DFT results

With LDA (VWN), we obtain for Ni6InSn (space group P4/mmm) a magnetic moment of 0.04 μB per atom.
With DFT-PBE, we obtain for CrFeAlSb (space group P21) (+1% uniaxial strain along [001]) a longest distance from Cr to its first shell of neighbours of 3.149 Å and a mean transverse strain of -0.281 %.
With DFT-HSE06, we obtain for wurtzite GaP a calculated smallest direct gap of 2.217 eV. Experimentally, GaP (P63mc) has a band gap of 2.19 eV (nanostructure, film, 10 K, photoluminescence excitation).
Calculations on Ge5Sn3 (space group P3m1, #156) (-2.4% uniaxial strain along [0001]) with GFN1-xTB (tight binding) yield a volume of 27.1 Å³ per atom.